We ran SCAN0 on SnPbO3 (space group R-3) (at a pressure of 10 GPa) and found that its theoretical lowest direct bandgap is 4.737 eV. In the lab, SnPbO3 (Fd-3m) at ambient pressure shows a band gap of 2.8 eV (powder, UV-vis diffuse reflectance).
We ran PBEsol on Cu3YLa2O6 (space group C2/m) (+3% biaxial strain in (001), no Poisson relaxation) (remark: doubtful) and found that its hole effective mass (harmonic mean over directions) is 1.945 mₑ.
We ran PET-OMat-S (machine-learned potential) on Cu3AuLi4 (space group Pmm2) (remark: without LO-TO splitting) and found that its highest Γ-point phonon frequency is 387 cm^-1.
When RhPtCu2Al2 (space group Fmm2) is calculated with r2SCAN, the atomic volume is 14.3 Å³/atom.
We ran HSE06 on AlAgPtRu (space group F-43m) (remark: doubtful) and found that its atomic volume is 15.4 Å³/atom.
We ran SevenNet-0 (machine-learned potential) on Hf3Te4 (space group C2/m) (at a pressure of 4.5 GPa) and found that its atomic volume is 25.2 Å³/atom.
We ran SevenNet-0 (machine-learned potential) on NiFe2B2 (space group P4/mbm) and found that its polycrystalline shear modulus in the Voigt-Reuss-Hill approximation is 105.3 GPa, its Hill-averaged Young's modulus is 278.2 GPa, its single-crystal elastic constant C11 is 410.8 GPa, its single-crystal elastic constant C12 is 245.4 GPa, its single-crystal elastic constant C13 is 199.0 GPa and its single-crystal elastic constant C33 is 289.6 GPa.
When Rh2Cr2C (space group R-3m) is calculated with LAK, the D(E) averaged from about 0.2 eV below to about 0.2 eV above E_F is 0.839 states/eV per atom.
We ran GW (G0W0 from PBE) on monoclinic HfO2 ((001) plane strained biaxially by -1.5%) and found that its theoretical E_g is 5.68 eV. In the lab, unstrained HfO2 (monoclinic, P21/c) shows a band gap of 5.7 eV.
We ran PET-OMat-S (machine-learned potential) on ZnV3 (space group Pm-3m) (remark: without LO-TO splitting) and found that its highest Γ-point phonon frequency is 274 cm^-1.
We ran MACE-MPA-0 (machine-learned potential) on In3Ga2As3Sb2 (space group Imm2) (remark: without LO-TO splitting) and found that its highest Γ-point phonon frequency is 217 cm^-1.
When Co2Ca2SiN (space group Immm) ((010) plane strained biaxially by -0.5%) is calculated with MACE-MPA-0 (machine-learned potential), the atomic volume is 16.1 Å³/atom.
When GdCsSe2 (space group P63/mmc) (using the CsGdS2 cell parameters) is calculated with DSH, the net spin moment is 1.75 μB per atom.
When ZnFe2RuC (space group P4/mmm) is calculated with MACE-MPA-0 (machine-learned potential), the single-crystal elastic constant C44 is 70.87 GPa, the VRH Poisson's ratio is 0.286, the longitudinal wave speed c_L in a polycrystal is 6.169 km s⁻¹, the aggregate shear-wave velocity V_S is 3.375 km s⁻¹ and the Debye temperature derived from elastic moduli is 493.6 K.
When AgBC4As4 (space group P-43m) is calculated with GW (G0W0 from HSE06), the theoretical lowest direct bandgap is 5.008 eV and the median optical excitation energy is 6.651 eV.
When IrTaP (space group Pnma) is calculated with PBEsol, the D(E) averaged from about 0.4 eV below to about 0.4 eV above E_F is 0.639 states/eV per atom.
When NiCrW (space group Imma) ((010) plane strained biaxially by +1%) is calculated with r2SCAN, the first-shell Cr bond distance (max.) is 2.385 Å and the strain component in the direction normal to (010) is -1.045 %.
We ran revTPSS on NiPt2Si3 (space group R3m) ((11-20) plane strained biaxially by -3%) and found that its D(E) averaged from about 0.2 eV below to about 0.2 eV above E_F is 0.434 states/eV per atom.
We ran HSE06 on WIn6O12 (space group R-3) ((10-10) plane strained biaxially by +0.8%) and found that its theoretical E_g is 3.60 eV.
We ran PET-OMat-S (machine-learned potential) on Fe3Co6Ni2Pd4 (space group Cm) (Cm order with 67% unlike pairs) and found that its atomic volume is 12.4 Å³/atom.
We ran PBEsol on GaInBa2O5 (space group Cm) (+1% biaxial strain in (001), no Poisson relaxation) (remark: doubtful) and found that its hole effective mass (harmonic mean over directions) is 3.873 mₑ.
When ordered In0.6Al0.2Ga0.2P0.4As0.6 (space group Pm) (-2.4% [001] uniaxial strain, lateral dimensions fixed) is calculated with r2SCAN, the hole effective mass (harmonic mean over directions) is 0.167 mₑ, the strain energy is 6.007 meV atom⁻¹ and the uniaxial stress (tension positive) is -3.280 GPa.
When In2TlKICl3 (space group Pm) is calculated with HSE06, the theoretical lowest direct bandgap is 2.817 eV.
We ran PBEsol on SnTa4C2As (space group P-6m2) and found that its single-crystal elastic constant C33 is 312.1 GPa, its single-crystal elastic constant C44 is 132.2 GPa, its VRH Poisson's ratio is 0.294, its longitudinal wave speed c_L in a polycrystal is 5.018 km s⁻¹, its aggregate shear-wave velocity V_S is 2.711 km s⁻¹ and its Debye temperature derived from elastic moduli is 368.0 K.